With r²SCAN, we obtain for MgAlB4 in Pbam an ε2^inter(3 eV) of 4.8 and an ε2^inter(5 eV) of 12.
Calculations on RbGeI2Br in Cm with HSE06 yield a calculated VBM–CBM gap of 0.96 eV.
With r²SCAN, we obtain for orthorhombic La3NiCu3 in Imm2 a Bader partial charge averaged over La sites of 1.23 e, a Bader partial charge averaged over Ni sites of -0.87 e and a Bader partial charge averaged over Cu sites of -0.94 e.
Calculations on triclinic C10H6Cl3NO2S in P-1 with r2SCAN+rVV10 yield a mean atomic volume of 12.2 A^3/atom. Experiment gives it a volume of 13.10 Å³/atom (299 K, diffraction).